Simulation summary

## orthorhombic CoVO$_4$ (Cmmm, orthorhombic), under biaxial strain of -0.5% in the (010) plane
DFT (PBEsol) results
N(E) within ~0.2 eV of E$_F$: 0.499 states/eV per atom
ΔE vs. the undeformed cell: 1.082 meV atom⁻¹
average in-plane stress (tensile positive): -3.483 GPa

## B2 NiAl (Pm$\bar{3}$m, cubic), +1% uniaxial strain parallel to [110]
DFT (PBEsol) results
N(E) within ~0.2 eV of E$_F$: 0.412 states/eV per atom
average band velocity magnitude at E$_F$: 7.060 10⁵ m/s
ΔE vs. the undeformed cell: 0.968 meV atom⁻¹
uniaxial stress (tension positive): 2.619 GPa

## cubic Li$_2$RhGa (F$\bar{4}$3m, cubic), under biaxial strain of +1.5% in the (001) plane
DFT (PBEsol) results
N(E) within ~0.2 eV of E$_F$: 0.331 states/eV per atom
average band velocity magnitude at E$_F$: 7.678 10⁵ m/s
average in-plane stress (tensile positive): 1.562 GPa

## rhombohedral Hg$_2$SeTe (R$\bar{3}$m, rhombohedral), at the lattice parameters of Cd$_2$SeTe
DFT (r2SCAN) results
N(E) within ~0.2 eV of E$_F$: 0.526 states/eV per atom
average band velocity magnitude at E$_F$: 6.466 10⁵ m/s

## PtSe4V (P2/m, #10), at 6 GPa
DFT (PBE) results
N(E) within ~0.2 eV of E$_F$: 0.481 states/eV per atom
spin polarisation near the Fermi level: 56.95 %
highest spin magnetic moment among all atomic sites: 1.265 Bohr magnetons

## rhombohedral Mo$_2$N (R$\bar{3}$m, rhombohedral)
DFT (PBE) results
N(E) within ~0.2 eV of E$_F$: 0.585 states/eV per atom
average band velocity magnitude at E$_F$: 3.969 10⁵ m/s

## fluorite-type YH$_2$
DFT (LDA) results
N(E) within ~0.2 eV of E$_F$: 0.227 states/eV per atom
average band velocity magnitude at E$_F$: 6.275 10⁵ m/s
Hill-averaged shear modulus G$_H$: 53.71 GPa
E$_{VRH}$: 134.9 GPa
C$_{11}$: 137.7 GPa
C$_{12}$: 69.28 GPa
experimental value: shear modulus 56.6 GPa (polycrystal, resonant ultrasound spectroscopy), Young's modulus 139 GPa (polycrystal, resonant ultrasound spectroscopy)

## β-WB (Cmcm, orthorhombic)
DFT (PBEsol) results
N(E) within ~0.2 eV of E$_F$: 0.397 states/eV per atom
average band velocity magnitude at E$_F$: 6.658 10⁵ m/s

## tetragonal Ir$_2$Pd (I4/mmm, tetragonal), (001) in-plane biaxial strain of +1.6%, no out-of-plane cell relaxation
PBE+SOC results
N(E) within ~0.2 eV of E$_F$: 1.256 states/eV per atom
average band velocity magnitude at E$_F$: 3.710 10⁵ m/s

## orthorhombic AlWMo (Imm2, orthorhombic), 4 GPa
SCAN results
N(E) within ~0.2 eV of E$_F$: 0.580 states/eV per atom
average band velocity magnitude at E$_F$: 5.273 10⁵ m/s

## tetragonal NbSi$_2$C$_3$ (I$\bar{4}$m2, tetragonal)
DFT (PBEsol) results
N(E) within ~0.2 eV of E$_F$: 0.420 states/eV per atom

## tetragonal RbWP$_2$F (P4/mmm, tetragonal)
DFT (PBE) results
N(E) within ~0.2 eV of E$_F$: 0.553 states/eV per atom

## trigonal TaMoS$_2$Te$_2$ (P3m1, trigonal), 1 GPa
r²SCAN+rVV10 results
N(E) within ~0.2 eV of E$_F$: 0.571 states/eV per atom

## PdNiAg2 (Pmmm), -0.8% biaxial strain in the (010) plane
DFT (r2SCAN) results
remark: doubtful
N(E) within ~0.2 eV of E$_F$: 0.709 states/eV per atom
spin polarisation near the Fermi level: -58.00 %

## ZrVSi2 (Pmc21), on the lattice of ZrTiSi2
LAK results
N(E) within ~0.2 eV of E$_F$: 0.595 states/eV per atom

## orthorhombic HfSnS$_4$ (Cmmm, orthorhombic)
DFT (PBEsol) results
N(E) within ~0.2 eV of E$_F$: 0.071 states/eV per atom

## rhombohedral NiPt (R$\bar{3}$m, rhombohedral)
DFT (LDA) results
N(E) within ~0.2 eV of E$_F$: 1.645 states/eV per atom
average band velocity magnitude at E$_F$: 3.099 10⁵ m/s
spin polarisation near the Fermi level: -62.90 %
highest spin magnetic moment among all atomic sites: 0.770 Bohr magnetons
experimental value: Ni0.5Pt0.5 (alloy, Fm-3m): ordered moment 0.28 μB (for Ni, magnetic diffuse neutron scattering)

## tetragonal CaYPS (P4/mmm, tetragonal)
DFT (PBEsol) results
N(E) within ~0.2 eV of E$_F$: 0.035 states/eV per atom

## trigonal ZrTiWN$_3$ (P3m1, trigonal)
DFT (PBEsol) results
N(E) within ~0.2 eV of E$_F$: 0.448 states/eV per atom

## hexagonal TiReSi (P$\bar{6}$2m, hexagonal), +2% uniaxial strain parallel to [0001]
optB88-vdW results
N(E) within ~0.2 eV of E$_F$: 0.263 states/eV per atom
ΔE vs. the undeformed cell: 4.452 meV atom⁻¹
uniaxial stress (tension positive): 4.852 GPa

## tetragonal LaPt$_2$Ge$_2$ (I4/mmm, tetragonal), 8 GPa
DFT (r2SCAN) results
N(E) within ~0.2 eV of E$_F$: 0.564 states/eV per atom

## tetragonal NiCoSi$_2$ (P4/mmm, tetragonal), at the lattice parameters of RuCoSi$_2$
DFT (PBEsol) results
N(E) within ~0.2 eV of E$_F$: 0.653 states/eV per atom
average band velocity magnitude at E$_F$: 3.824 10⁵ m/s

## ScAuGe (P63mc), at 15 GPa
PBE+SOC results
remark: doubtful
N(E) within ~0.2 eV of E$_F$: 0.194 states/eV per atom

## hexagonal MnNiAs (P$\bar{6}$2m, hexagonal), 6 GPa
revPBE results
N(E) within ~0.2 eV of E$_F$: 0.744 states/eV per atom
spin polarisation near the Fermi level: -46.63 %
highest spin magnetic moment among all atomic sites: 2.513 Bohr magnetons

## trigonal HfZrSiN$_3$ (P3m1, trigonal)
DFT (PBE) results
N(E) within ~0.2 eV of E$_F$: 0.335 states/eV per atom

## cubic Si$_4$GeC$_3$ (P$\bar{4}$3m, cubic)
DFT (PBEsol) results
remark: doubtful
N(E) within ~0.2 eV of E$_F$: 0.117 states/eV per atom

## orthorhombic Hf$_2$CoNi$_3$Si$_4$ (C222, orthorhombic)
RPBE results
N(E) within ~0.2 eV of E$_F$: 0.535 states/eV per atom
spin polarisation near the Fermi level: 4.18 %
highest spin magnetic moment among all atomic sites: 0.602 Bohr magnetons

## body-centered cubic Sn
DFT (PBEsol) results
N(E) within ~0.2 eV of E$_F$: 0.581 states/eV per atom
average band velocity magnitude at E$_F$: 14.70 10⁵ m/s
C$_{11}$: 44.67 GPa
C$_{12}$: 59.08 GPa
C$_{44}$: 21.65 GPa

## Mg4AuBi2Sb3 (Pm), +2.4% uniaxial strain along [100], other dimensions held
DFT (PBE) results
N(E) within ~0.2 eV of E$_F$: 0.102 states/eV per atom
ΔE vs. the undeformed cell: 2.017 meV atom⁻¹
uniaxial stress (tension positive): 0.869 GPa

## monoclinic Sr$_3$Zr$_3$Co$_2$Ni$_2$ (Cm, monoclinic), under biaxial strain of +0.5% in the (100) plane
DFT (PBEsol) results
N(E) within ~0.2 eV of E$_F$: 0.982 states/eV per atom
ΔE vs. the undeformed cell: 0.194 meV atom⁻¹
average in-plane stress (tensile positive): 0.405 GPa

## hexagonal CdIn$_2$GeO$_6$ (P$\bar{6}$m2, hexagonal)
r²SCAN+D3(BJ) results
N(E) within ~0.2 eV of E$_F$: 0.072 states/eV per atom

## NiAs-type MoN (P6$_3$/mmc, hexagonal), under biaxial strain of +0.5% in the (0001) plane
DFT (LDA) results
N(E) within ~0.2 eV of E$_F$: 0.458 states/eV per atom
average band velocity magnitude at E$_F$: 7.018 10⁵ m/s